Calculated properties

formula & symmetry & case & experiment & theory & remark & result \\
\hline
Rb2AuBr & R-3m & - & - & r2SCAN & - & minimum optical phonon frequency ω_min at the Γ point (imaginary modes negative) 48.63 1/cm; ⟨ε∞⟩ 2.983; orientationally averaged refractive index in the long-wavelength limit 1.727; Δn (ne − no) -0.039 \\
TlInSeCl6 & I-4 & - & - & PBEsol & - & calculated electronic band gap 2.00 eV \\
gallium aluminum nitride (GaAl2N3) & Immm & -0.8% uniaxial strain along [010] & GaAl2N3 (alloy, P63mc): band gap = 4.87 eV (film, optical transmittance and reflectance) & AM05 & - & calculated electronic band gap 2.75 eV \\
LaIrAl6 & P4/mmm & - & - & LAK & - & enthalpy of formation -0.63 eV/atom \\
lanthanum scandium silicide (La2ScSi2) & Immm & - & - & PBEsol & - & enthalpy of formation -0.68 eV/atom \\
intermetallic Ba2Cu2In & Immm & - & - & PBEsol+D3(BJ) & doubtful: it includes the strain energy of another functional's geometry & enthalpy of formation -0.12 eV/atom \\
Pb3CdSe4 & C2/m & - & - & HSE06 & - & enthalpy of formation -0.60 eV/atom \\
scandium gallium nitride (Sc6GaN7) & I4/mmm & - & - & r2SCAN & - & V/N 11.1 Å^3/atom \\
Li2CdSiSe4 & I-4 & -2.4% uniaxial strain along [100] & - & PBEsol & - & strain energy Es 1.137 meV atom⁻¹; tension-positive uniaxial stress -0.622 GPa \\
Zn2OS & I-42d & -2.4% biaxial strain in the (100) plane & - & MACE-MPA-0 (machine-learned potential) & - & V/N 15.5 Å^3/atom \\
Ir2Si3 & P-3m1 & - & - & r2SCAN & - & calculated density 10.75 g/cm3; ⟨dNN⟩ 2.410 Å; unit-cell edge length a 4.026 Å; lattice parameter c 5.156 Å; mean distance between the iridium site and the 11 closest atoms 2.637 Å \\
YClBr2 & C2/m & +2.25% biaxial strain in the (001) plane & - & LDA & - & V/N 32.4 Å^3/atom \\
ZrS2Br2 & C2/m & +2% biaxial strain in the (001) plane & - & PET-OMat-S+D3(BJ) (machine-learned potential) & - & V/N 26.4 Å^3/atom \\
magnesium cadmium germanide (MgCd3Ge8) & R-3m & - & - & MACE-MPA-0 (machine-learned potential) & - & enthalpy of formation 0.13 eV/atom \\
silver nickel aluminum oxide (AgNi2AlO4) & I-42m & - & - & PBEsol+DMFT & - & maximum PM-phase persistent d-shell moment 1.910 μ_B; max. instantaneous d moment 1.939 μ_B \\
HfZrMn4 & F-43m & - & - & AM05 & - & net spin moment 0.46 μ_B/atom \\
Mo3Ru2Ni & P-6m2 & - & - & OFR2 & - & V/N 14.0 Å^3/atom \\
zirconium vanadium bromide (ZrVBr6) & P-31m & - & - & HISS & - & calculated electronic band gap 3.13 eV \\
lithium tin oxide (Li2SnO3) & Cmmm & +1.2% uniaxial strain along [100] & - & PBEsol & - & minimum optical phonon frequency ω_min at the Γ point (imaginary modes negative) 235.2 1/cm \\
wurtzite ZnO & - & +1% uniaxial strain along [11-20] & unstrained ZnO (P63mc): thermal conductivity = 54 W/(m K) (single crystal, along c, 300 K); unstrained ZnO (wurtzite, P63mc): thermal conductivity = 60 W/(m K) (300 K), thermal conductivity = 60 W/(m K) (in the basal plane) & PBEsol & - & minimum optical phonon frequency ω_min at the Γ point (imaginary modes negative) 88.38 1/cm; directionally averaged lattice thermal conductivity κL at room temperature 45.83 W/mK; basal-plane (⊥ c) lattice thermal conductivity at room temperature 44.28 W/mK; c-axis phonon thermal conductivity κph at room temperature 48.93 W/mK; isotopically pure lattice thermal conductivity κ_pure at room temperature, averaged over x, y and z 50.59 W/mK \\
AlSb & P42/mnm & - & AlSb (F-43m): thermal conductivity = 57 W/(m K) (300 K, handbook value), thermal conductivity = 56 W/(m K) (300 K); AlSb (cubic, F-43m): thermal conductivity = 0.57 W/(cm K) (300 K) & PET-MAD-S 1.6 (machine-learned potential) & - & directionally averaged lattice thermal conductivity κL at room temperature 18.48 W/mK; basal-plane (⊥ c) lattice thermal conductivity at room temperature 15.75 W/mK; c-axis phonon thermal conductivity κph at room temperature 23.94 W/mK; isotopically pure lattice thermal conductivity κ_pure at room temperature, averaged over x, y and z 18.84 W/mK \\
scandium aluminum nitride (ScAlN2) & R3m & +3% biaxial strain in the (0001) plane, other dimensions held & - & PET-OMAD-S (machine-learned potential) & - & minimum optical phonon frequency ω_min at the Γ point (imaginary modes negative) 179.2 1/cm \\
magnesium cadmium sulfide (MgCd2S3) & P3m1 & - & - & PBEsol & - & CBM effective mass 0.16 m₀ \\
cobalt boride (Co2B) & I4/mcm & +1.6% biaxial strain in the (001) plane, other dimensions held & unstrained Co2B (Al2Cu type, I4/mcm): saturation moment per atom = 0.507 μB (bulk magnetic measurements) & PBEsol & - & net spin moment 0.65 μ_B/atom \\
BaSrIn2 & P4/mmm & - & - & PBEsol & - & bulk modulus 29 GPa \\
NbTiS3Te & P3m1 & - & - & rVV10 & - & enthalpy of formation -1.05 eV/atom \\
Sc2SiGeO7 & Cm & - & - & rigid-ion Morse (force field) & - & θD from the mean sound velocity 626.5 K \\
intermetallic MoAg2 & R-3m & - & - & PBEsol & - & θD from the mean sound velocity 238.6 K \\
W2AlC & P63/mmc & -2.25% biaxial strain in the (10-10) plane, other dimensions held & - & PET-MAD-S 1.6 (machine-learned potential) & without LO-TO splitting & highest phonon wavenumber at q = 0 (without LO–TO splitting) 661 1/cm \\
intermetallic Hf2Mn3Fe & R-3m & +1% uniaxial strain along [0001] & - & PBEsol & - & density of states within about 0.2 eV of the Fermi energy 0.947 states/eV per atom; spin polarization near EF 4.47 %; maximum local spin moment 1.510 μ_B; strain energy Es 1.011 meV atom⁻¹; tension-positive uniaxial stress 2.361 GPa \\
CsLaSSe & R3m & - & - & PET-OMat-S (machine-learned potential) & - & bulk modulus 33 GPa \\
Bi2Si2O7 & C2/m & at 6 GPa & - & optB88-vdW & - & V/N 13.1 Å^3/atom \\